## Cu<sub>2</sub>Cr<sub>3</sub>TaS<sub>8</sub> [R-3m], parallel spin alignment
TM results
density of states within about 0.4 eV of the Fermi level: 0.241 states/eV per atom
spin polarisation near the Fermi level: 27.12 %
largest spin moment on one atom: 2.787 μB

## GdSc<sub>2</sub>ZnN [P4/mmm]
HSE06 results
lowest optical phonon at the zone centre (negative if imaginary): 89.31 cm⁻¹

## 2H-niobium(IV) sulfide [P6<sub>3</sub>/mmc], uniaxial strain ∥ [1-100]: +1.5%, transverse dimensions constant
r2SCAN+D3(BJ) results
mean distance to the nearest neighbour: 2.474 Å
shortest distance from S to its first shell of neighbours: 2.474 Å
longest distance from S to its first shell of neighbours: 2.482 Å

## CaGd<sub>2</sub>Zn<sub>6</sub> [P6/mmm]
LDA+U+SOC results
magnetic moment: 1.65 μB per atom

## C3H3BrN2O3 [P21/m]
rVV10 results
remark: doubtful
hole mass (harmonic mean over directions): 2.891 m_e

## β-copper diarsenate, -1.6% uniaxial strain parallel to [001]
r²SCAN results
volume: 12.3 Å³ per atom
experiment: unstrained Cu2As2O7 (C2/c): volume 12.40 Å³/atom (293 K, diffraction)

## ordered Mg<sub>0.25</sub>Cd<sub>0.5</sub>Zn<sub>0.25</sub>Te [R3m], R3m ordering, 40% unlike pairs
LDA results
calculated band gap: 0.86 eV

## C<sub>8</sub>H<sub>4</sub>N<sub>2</sub>S<sub>2</sub> [P2<sub>1</sub>/c], at a pressure of 1.5 GPa
HSE06+D3 results
longest distance from H to its first shell of neighbours: 1.081 Å
change in volume: -9.870 %

## Mo<sub>3</sub>Ru<sub>4</sub>Co [Cmm2]
OFR2 results
density of states within about 0.2 eV of the Fermi level: 0.924 states/eV per atom

## CoNiAg [P3m1]
r²SCAN results
remark: doubtful: it includes the strain energy of another functional's geometry
formation energy: 0.30 eV per atom

## C4N5S3 [P-1], +1% uniaxial strain along [010]
r2SCAN+D4 results
volume: 13.6 Å³ per atom
experiment: unstrained C4N5S3 (P-1): volume 13.91 Å³/atom (293 K, diffraction)

## ZnGeS3 [R-3]
evGW0@r2SCAN results
calculated band gap: 2.28 eV

## Co<sub>2</sub>AgCu<sub>3</sub>Al<sub>2</sub> [R3m]
r²SCAN results
magnetic moment: 0.35 μB per atom

## ScZr<sub>4</sub>TiSn<sub>4</sub> [P4/m]
PBEsol results
bulk modulus: 109 GPa

## FeRh<sub>4</sub>ZnCd<sub>2</sub> [P4/mmm]
PBEsol results
remark: not the ground state
density of states within about 0.2 eV of the Fermi level: 0.721 states/eV per atom
spin polarisation near the Fermi level: 8.65 %
largest spin moment on one atom: 3.202 μB
magnetocrystalline anisotropy (positive for an easy axis): -0.038 meV/atom
magnetocrystalline anisotropy per volume (positive for an easy axis): -0.421 MJ/m³
orbital moment of the most magnetic element: 0.081 μB

## CaInAlF6 [P312]
PET-MAD-S 1.6 (machine-learned potential) results
remark: without LO-TO splitting
highest zone-center phonon: 554 cm⁻¹

## La<sub>2</sub>BiTe [Cmme]
r²SCAN results
density: 7.161 g/cm³
mean distance to the nearest neighbour: 3.283 Å
lattice constant a: 9.311 Å
lattice constant b: 13.16 Å
lattice constant c: 9.297 Å

## NbMo3Se7Te [P3m1]
rev-vdW-DF2 results
volume: 21.4 Å³ per atom

## C<sub>3</sub>H<sub>6</sub>N<sub>2</sub>S [P2<sub>1</sub>/c], at a pressure of 2 GPa
HISS results
calculated band gap: 5.31 eV

## BaTeCl [C2/m]
SevenNet-l3i5 (machine-learned potential) results
remark: doubtful: it relaxed to a cell whose proportions differ from the given one's by over 8%; without LO-TO splitting
highest zone-center phonon: 192 cm⁻¹

## CaMo<sub>2</sub>O<sub>4</sub> [I4<sub>1</sub>/amd]
SCAN+rVV10 results
calculated band gap: 0.97 eV

## Hf<sub>3</sub>In [P6<sub>3</sub>/mmc]
BLYP results
calculated band gap: 0.00 eV

## C<sub>4</sub>H<sub>9</sub>N [P2<sub>1</sub>/c], strained +4.5% in shear between [100] and [010]
r2SCAN+D3(BJ) results
remark: doubtful: the cell may not be fully relaxed
hole mass (harmonic mean over directions): 3.067 m_e

## Sc<sub>5</sub>HfCu<sub>4</sub> [P4/mmm]
PBEsol results
formation energy: -0.20 eV per atom